Within PBEsol, In2Al3P3As2 (space group R3m) is found to have an a of 4.045 Å, a cell parameter along the c axis of 49.43 Å, a crystallographic density D_x of 3.936 g/cm³, an average nearest-neighbor distance of 2.412 Å, a smallest first-neighbour distance of arsenic of 2.467 Å and a maximum first-shell As–neighbour separation r_max of 2.627 Å.
orthorhombic VW3Ge4Si4 (space group Imm2, No. 44) (pressure: 7.5 GPa) was studied in TPSS, where its density of states within about 0.4 eV of the Fermi energy equals 0.263 states/eV per atom.
orthorhombic VPtNi (space group Pmmm, No. 47) was studied in MACE-MPA-0 (machine-learned potential), where its shear modulus (VRH average) equals 99.00 GPa and its polycrystalline Young's modulus (Hill) equals 260.5 GPa.
Within vdW-DF-cx, rhombohedral Ge3Ga2Te6 (space group R3m, No. 160) is found to have a V/N of 28 Å³ per atom.
tetragonal Sn3Si (space group P-4m2, No. 115) was studied in PBEsol, where its V/N equals 31 Å³ per atom.
monoclinic GeSi7 (space group Pm, No. 6) was studied in PBE, where its hole effective mass (harmonic mean over directions) equals 0.233 m0.
rhombohedral magnesium cyanamide (MgCN2) (space group R-3m, No. 166) was studied in HSE06@PBE, where its computed minimum vertical band gap equals 5.865 eV.
Within PW91, rock-salt InN (space group Fm-3m) (+2.4% biaxial strain in the (001) plane, other dimensions held) is found to have a total energy per atom referenced to zero strain of 15.38 meV per atom and a ⟨σ_∥⟩ (tension positive) of 7.369 GPa.
Within PET-OMAD-S (machine-learned potential), trigonal Zr2NbO6 (space group P-3m1, No. 164) ((0001) biaxial strain, ε = +2%) is found to have a total energy per atom referenced to zero strain of 6.971 meV per atom and a ⟨σ_∥⟩ (tension positive) of 5.260 GPa.
Within LDA, orthorhombic yttria (Y2O3) (space group Pbcn, No. 60) is found to have a V/N of 13 Å³ per atom. Measurements on Y2O3 (Ia-3) find a volume of 15.07 Å³/atom (298 K, diffraction).
Within r2SCAN, cubic manganese(II) selenide (MnSe) (space group F-43m, No. 216) (collinear AFM, moments changing sign from one (111) plane to the next) is found to have a net spin moment of 0.0 Bohr magnetons per atom.
Within r2SCAN, a 2D sheet of MnFeBr4 is found to have a work function of 5.2 eV.